Computed values

crystal  space group  system  method  remark  theoretical lowest direct bandgap [eV]  measured
In$_2$GaPAs$_2$  Imm2  -  r2SCAN meta-GGA  -  0.459  -
hafnium germanate  Cmmm  ε$_{biax}$ = +3% in the (001) plane, all other strains zero  MS2  -  1.811  -
BaCu$_2$Se$_2$  I4/mmm  -  GW (G0W0@PBE)  doubtful: the step to a band edge, which was taken from another method's bands, may not hold here  0.717  BaCu2Se2 (Pnma): optical gap = 1.8 eV (roughly, at room temperature, by optical transmission and diffuse reflectance, on a polycrystal)
MgAl$_2$SiO$_6$  P$\bar{3}$m1  biaxially strained by -3% in the (0001) plane  r2SCAN0  -  5.370  -